Compound  Symmetry  Method  Volume per atom [Å³ per atom]  expt.
CaBe2P2  P-3m1  GGA-PBE  16.0  -
Ba2Ag2C3S3  R-3m  r2SCAN+rVV10  20.8  -
RbSnVSe4  P21  r2SCAN+rVV10  30.3  -
Ca3SeS2  I4/mmm  HSEsol  23.5  -
LuAuSe2  R-3m  r2SCAN+rVV10  28.0  -
Ca2Fe2O5  Ima2  r2SCAN+rVV10  12.2  Ca2Fe2O5 (Pnma): volume = 12.40 Å³/atom (diffraction)
CsLi2Cl3  I4/mmm  GGA-PBE  25.0  -
K3Ba2Pd2Cl11  I4/mmm  r2SCAN+rVV10  26.3  -
LiNbO3-type MgSnO3  -  r2SCANh  11.0  -
NSOF5  P-1  r2SCAN+D4  14.2  -
Mn4FeSb4  P63/mmc  r²SCAN  19.5  -
ThSe2S  Pnma  r²SCAN  28.6  -
TaIrSi  F-43m  GGA-PBE  17.5  TaIrSi (Pnma): volume = 14.64 Å³/atom (diffraction)
Pd5Cl14  C2/m  r²SCAN  24.2  -
MnVO(PO4)  C2/c  r2SCAN+U  11.4  -
KNiFeF6  P312  r2SCAN+U  15.2  -